Calculated properties

formula; space group; method; volume [Å³/atom]; lab value
rhombohedral NaLuS2; No. 166; r²SCAN; 21.6; volume = 21.69 Å³/atom (300 K, diffraction)
rhombohedral Y3C2; No. 166; SevenNet-l3i5 (machine-learned potential); 21.4; -
hexagonal Ti3Co2Au3; No. 189; PBEsol; 14.6; -
tetragonal Al4Ni3Ag; No. 115; MACE-MPA-0 (machine-learned potential); 13.5; -